First-principles data

PET-MAD-S 1.6 (machine-learned potential) run on Nb4InTe4Se4 [#216] (remark: without LO-TO splitting) finished: highest zone-center phonon frequency = 237 cm-1
DFT (PBEsol) run on Pd8As2P [C2/m] finished: lowest optical phonon at the zone centre (negative if imaginary) = 18.73 cm⁻¹
hybrid DFT (HSE06) run on aluminium oxide(001) [#14], 5.0 Å thick layer finished: ionization energy = 8.07 eV
hybrid DFT (HSE06) run on Y2Co4GaGe3 [#21], Al on the Ge site (4-fold site), 1 out of 9 (remark: doubtful: the cells may differ in a second way, such as a distortion that only some of them made, so their differences needn't come from the stated change) finished: density of states within about 0.4 eV of the Fermi level = 0.373 states/eV per atom
DFT (PBEsol) run on CoI2O6(100) [#4], 10.8 Å thick layer finished: electron affinity = 4.65 eV
hybrid DFT (HSE06) run on KBiSSe [R3m] finished: lattice constant a = 4.195 Å, lattice constant c = 22.73 Å
DFT (LDA) run on Y3Rh2AuZn3 [#157], neutral missing Zn atom, 27-atom supercell finished: density of states within about 0.4 eV of the Fermi level = 0.587 states/eV per atom
hybrid DFT (HSE06) run on Ca3Pt6B2Si [#12], neutral missing Ca atom (16-fold site), 36-atom supercell finished: density of states within about 0.4 eV of the Fermi level = 0.260 states/eV per atom
DFT (r2SCAN) run on HfZr3Mo2Si4 [#38] finished: density = 7.394 g/cm³, mean distance to the nearest neighbour = 2.556 Å, lattice constant a = 3.786 Å, lattice constant b = 9.479 Å, lattice constant c = 9.468 Å, mean distance from Hf to its 6 nearest neighbours = 2.740 Å
r²SCAN+rVV10 run on TiW4(110) [#87], 14.9 Å thick layer finished: work function = 4.16 eV
DFT (PBEsol) run on ScPtPd6 [#123], neutral missing Pt atom, 32-atom supercell finished: density of states within about 0.4 eV of the Fermi level = 1.114 states/eV per atom
hybrid DFT (HSE06) run on Pt5Ag6 [C2/m], (100) surface, 9.1 Å film (remark: doubtful: it includes the strain energy of another functional's geometry) finished: surface energy = 1.49 J/m2
DFT (PBEsol) run on TaSSe, neutral missing Se atom in a sheet, 36-atom supercell (remark: doubtful) finished: work function = 5.51 eV
rVV10 run on TaNbVWTe8 [#8] finished: density of states within about 0.4 eV of the Fermi level = 0.549 states/eV per atom, spin polarisation near the Fermi level = -8.77 %, largest spin moment on one atom = 1.225 μB, energy of mixing from TaNb2WTe8 and TaV2WTe8 in the Imm2 structure = 3.203 meV/atom
HSE03 run on TaWSe3Te [Imm2], neutral Te-on-Se antisite (site 2 of 3), 24-atom cell finished: density of states within about 0.4 eV of the Fermi level = 0.392 states/eV per atom
hybrid DFT (HSE06) run on Cd7Se2Te5 [#160], Au on the Cd site (site 4 of 7), 1 out of 21 finished: calculated widest gap near the Fermi level = 1.041 eV, calculated gap between filled and empty levels = 0.000 eV; vs experimental value: Cd7Se2Te5 (alloy, F-43m): band gap = 1.39 eV (film, 295 K, band-edge)